Simulation summary

Crystal, Space group, Case, Theory, Remark, Result, experiment
GeRuSi, Pnma, -, DFT (r2SCAN), -, E_form -0.2 eV atom⁻¹, -
Ge2C3, Imma, -, GFN1-xTB (tight binding), -, volume per atom 13 Å3/atom, -
InGa3Al3As7, R3m, -, PET-OMat-S+D3(BJ) (machine-learned potential), -, volume per atom 24 Å3/atom, -
Ca2FeO3, Immm, -, vdW-DF2, -, total magnetic moment per atom 0.3 μB/atom, -
ScPdSn, P-62m, uniaxial strain ∥ [0001]: +2%, hybrid DFT (HSE06), -, calculated E_gap 0.0 eV, -
MgLi2GeS4, I-42m, using the MgLi2SnS4 cell parameters, DFT (PBEsol), -, bulk modulus B_0 33 GPa, -
Rb2MnBr4, Fmmm, uniaxial strain ∥ [001]: -1%, DFT (PBEsol), -, directional harmonic mean hole mass ⟨1/m_h*⟩⁻¹ 1.339 mₑ; maximum local spin moment 4.178 μ_B; energy relative to the unstrained structure 0.363 meV/atom; uniaxial stress (tension positive) -0.309 GPa, -
Mn14FeCo, P4/mmm, -, MEAM (force field), -, bulk modulus B_0 142 GPa, -
MoSnS2Te2, P-3m1, using the ZrSnS2Te2 cell parameters, rev-vdW-DF2, doubtful, DOS within ~0.2 eV of E_F 0.721 states/eV per atom, -
WMo2Ni, P4/mmm, -, EAM (force field), -, bulk modulus B_0 122 GPa, -
Pt6AgAu, P4/mmm, (001) in-plane biaxial strain of +3%, hybrid DFT (HSE06), -, calculated E_gap 0.0 eV, -
WTi2Al3, Amm2, uniaxial strain ∥ [001]: -1.2%, DFT (r2SCAN), -, lattice parameter a 4.024 Å; lattice parameter b 3.791 Å; lattice parameter c 12.27 Å; calculated density 6.400 g/cc; average nearest-neighbor distance 2.754 Å; minimum distance from W to its nearest neighbors 2.739 Å, -
LiTiPb2O6, R3, -1.5% uniaxial strain along [1-100], SevenNet-0 (machine-learned potential), -, volume per atom 13 Å3/atom, -
Sc3BiN, Pm-3m, -, hybrid DFT (HSE06), -, min. optical phonon freq. at Γ (imag. as negative) 133.7 cm^-1, -
K4Ag3AuZr2S8, C2, uniaxial strain ∥ [001]: +0.8%, DFT (PBEsol), -, longest S–neighbour distance in the first coordination sphere 2.550 Å; average transverse strain -0.259 %, -
chalcopyrite LiGaTe2, I-42d, -, DFT (PBEsol), -, ε_s 10, -
Ru2Al3, I4/mmm, at 7.5 GPa, BEEF-vdW, -, volume per atom 13 Å3/atom, -
Sr3Cd2O5, Immm, -, DFT (r2SCAN), -, calculated density 5.818 g/cc; average nearest-neighbor distance 2.281 Å; lattice parameter a 3.414 Å; lattice parameter b 4.283 Å; lattice parameter c 22.16 Å; Cd-site bond length averaged over the 4 nearest neighbours 2.177 Å, -
CsTaAs2O8, C2/m, -, DFT (r2SCAN), -, calculated lowest direct bandgap 3.618 eV, -
Nb5In3, Cmmm, -, DFT (r2SCAN), -, min. optical phonon freq. at Γ (imag. as negative) 107.2 cm^-1, -
W3MoGe2Si6, Pm, -, AM05, -, DOS within ~0.4 eV of E_F 0.156 states/eV per atom, -
Sc3O, P6322, -, DFT (PBEsol), without LO-TO splitting, highest phonon wavenumber at q = 0 (without LO–TO splitting) 366 cm^-1, -
Pd3Ni3GeSi5, P4mm, uniaxial strain ∥ [110]: -3.6%, HSE12s, -, DOS within ~0.4 eV of E_F 0.229 states/eV per atom; energy relative to the unstrained structure 14.05 meV/atom; uniaxial stress (tension positive) -9.470 GPa, -
Sc5CuSe6S2, R3m, (0001) in-plane biaxial strain of +0.5%, CHGNet 0.3.0+D3(BJ) (machine-learned potential), -, volume per atom 23 Å3/atom, -
LiFeSn2O6, R3, magnetic moments in a 120° spiral, hybrid DFT (HSE06), -, total magnetic moment per atom 0.0 μB/atom, -
K2Li2SrP2, R-3m, -3% biaxial strain in the (0001) plane, DFT (r2SCAN), -, volume per atom 31 Å3/atom, -
Bi4SeSTe4, Pm, -, PET-OMAD-S+D3(BJ) (machine-learned potential), -, E_form -0.3 eV atom⁻¹, -
Tl2BiO5, C2/c, -, DFT (PBEsol), -, volume per atom 15 Å3/atom, -
WS2, P-6m2, under 4.5 GPa, rVV10, -, volume per atom 19 Å3/atom, WS2 (R3m) at ambient pressure: volume = 17.74 Å³/atom (diffraction)
Sr2Zn4GeSi3, P-4m2, +2% biaxial strain in the (001) plane, WC, -, volume per atom 20 Å3/atom, -
LaPtGe2, Cmcm, "uniaxially strained by +3.6% along [010], zero transverse strain", DFT (r2SCAN), -, average nearest-neighbor distance 2.737 Å; minimum distance from Ge to its nearest neighbors 2.518 Å; longest Ge–neighbour distance in the first coordination sphere 2.589 Å, -
Mn2CoSn, F-43m, under 10 GPa, DFT (LDA), -, DOS within ~0.2 eV of E_F 1.657 states/eV per atom; mean carrier speed at the Fermi energy 1.597 10⁵ m/s; spin polarisation in the vicinity of the Fermi level -35.97 %; maximum local spin moment 2.783 μ_B, -